First-principles data

aluminum monotelluride (P63/mmc, hexagonal)
functional: rev-vdW-DF2
crystal density: 4.09 g/cc
ΔE vs. competing phases: -13 meV/atom

B2 iron rhodium (110)
functional: RPBE
carbon adsorption energy calculated with the RPBE functional: 1.84 eV

body-centered cubic zirconium (001)
functional: DFT-r2SCAN
surface energy γ: 1.50 J m⁻²
lab value: Zr (α (hcp), P63/mmc): mean surface energy 1.9 J/m²

K1 Mg1 P1 (P4/nmm, tetragonal)
functional: r2SCAN+rVV10
bulk modulus B: 35 GPa

O6 Si2 W1 (C2/c, monoclinic)
functional: r2SCAN+U
remark: the magnetic order is undecided
magnetic moment per atom: 0.22 μ_B/atom

bismuth oxyselenide (I4/mmm, tetragonal)
functional: r2SCAN+D4
volume: 18.4 Å³/atom
lab value: volume 18.49 Å³/atom (diffraction)

Y2NiIr3 (R-3m), (01-15) surface, no spin
functional: DFT-r2SCAN
WF: 3.82 eV

Al7 Cd8 Sb8 Sc1 Te8 (P1, triclinic)
functional: HSEsol
computed Eg^SOC: 1.76 eV
crystal density: 5.16 g/cc
ΔE vs. competing phases: 50 meV/atom

Co1 Ni1 Si4 (11-20) (R-3m, rhombohedral), spin-unpolarized
functional: DFT-r2SCAN
surface energy γ: 1.73 J m⁻²

Al1 Cr3 Mn2 S8 (R-3m, rhombohedral), neutral vacancy on the chromium sublattice (V_Cr)
functional: DFT-r2SCAN
total magnetic moment change ΔM upon vacancy formation: 5.97 μ_B

B2 MnNi (Pm-3m)
functional: DFT-r2SCAN
magnetic moment per atom: 2.41 μ_B/atom

Ca7 N6 Ti1 (Ibam, orthorhombic)
functional: DFT-HSE06
computed smallest valence-to-conduction band separation at the same k-point: 2.50 eV

ZB indium phosphide
functional: G0W0@r2SCAN
computed Eg^G₀W₀: 1.45 eV
lab value: band gap 1.34 eV (zinc blende, 300 K)

As4 Be1 Cd1 Ge2 (I-4, tetragonal)
functional: DD-RSH-CAM with spin-orbit coupling
computed DD-RSH-CAM Eg(min. direct) − Eg(fundamental): 0.12 eV

CuAu-ordered CuInTe2 (P-4m2)
functional: r2SCAN+rVV10
enthalpy of formation: -0.33 eV atom⁻¹
lab value: CuInTe2 (I-42d): formation enthalpy -107.1 kJ/mol

Ag2 Be1 S4 Sn1 (I-42m, tetragonal)
functional: the study of doping limits (r2SCAN+rVV10, against HSE06's band edges)
upper limit of the Fermi level under n-type doping, measured down from the CBM: 0.142 eV
lowest Fermi level attainable by p-type doping, referenced to the VBM: -0.03 eV